First-principles data

As measured, InN (F-43m) has a highest zone-centre phonon of 457 cm⁻¹ (film, Raman scattering). r2SCAN+D3(BJ) gives InN (remark: without LO-TO splitting) an ω_max(Γ) of 581 1/cm.